r²SCAN+U run on Cu2AlF6 in #58 finished: volume = 12.2 Å³ per atom
r²SCAN+rVV10 run on bismuth selenide in #167 finished: volume = 30.9 Å³ per atom [expt.: Bi2Se3 (R-3m): volume 28.38 Å³/atom (diffraction)]
DFT (r2SCAN) run on Sr2AuIn3 in #69 finished: volume = 28.6 Å³ per atom
r²SCAN+rVV10 run on CsRbTiS3 in #12 finished: volume = 32.4 Å³ per atom